First-principles data

crystal; symmetry; system; functional; mean atomic volume [Å^3/atom]; measured
hafnium titanium molybdenum nitride Hf2TiMoN2; #38; -; r2SCAN; 14; -
ScBi3Ru2O9; C2/m; at 5 GPa; HSE06; 13; -
L12 TiPd3; -; biaxial ε_∥ = +1.2%, (111) plane; SevenNet-l3i5 (machine-learned potential); 15; unstrained TiPd3 (Pm-3m): volume = 13.94 Å³/atom (diffraction)
Sc-Ta-Nb compound ScTa6Nb2; #164; ε_[11-20] = +1%, uniaxial; PBEsol; 18; -
ordered PtSSe0.5Te0.5; #11; under an applied pressure of 0.5 GPa; rev-vdW-DF2; 20; -
C16H2Br2F10N4; #2; under an applied pressure of 6 GPa; r²SCAN+D3(BJ); 10; C16H2Br2F10N4 (P-1) at ambient pressure: volume = 12.45 Å³/atom (100 K, diffraction)
Se2S; #4; -; rev-vdW-DF2; 26; -
cadmium metastannate (CdSnO3); #167; biaxial ε_∥ = +1%, (0001) plane; r2SCAN; 13; -
NbWGe2Si2; #12; biaxial ε_∥ = +0.8%, (001) plane; PBEsol; 15; -
MgSe2; Pnnm; -; r2SCAN; 23; -
copper nickel antimonide CuNi5Sb2; #139; -; PBEsol; 13; -
chromium hexafluoride (CrF6); #148; -; LDA; 11; -
silver zinc tin sulfide (Ag2ZnSnS4); #42; -; MACE-MPA-0 (machine-learned potential); 24; -
Zn3P2O8; P-1; -0.75% uniaxial strain along [010]; r²SCAN+D4; 11; unstrained Zn3P2O8 (C2/c): volume = 12.80 Å³/atom (diffraction)
rock-salt rubidium hydride; #225; -; PBEsol+D3(BJ); 24; volume = 27.50 Å³/atom (diffraction)
Li2HfF6; P312; -; MACE-MPA-0 (machine-learned potential); 12; Li2HfF6 (P-31m): volume = 11.06 Å³/atom (293 K, diffraction)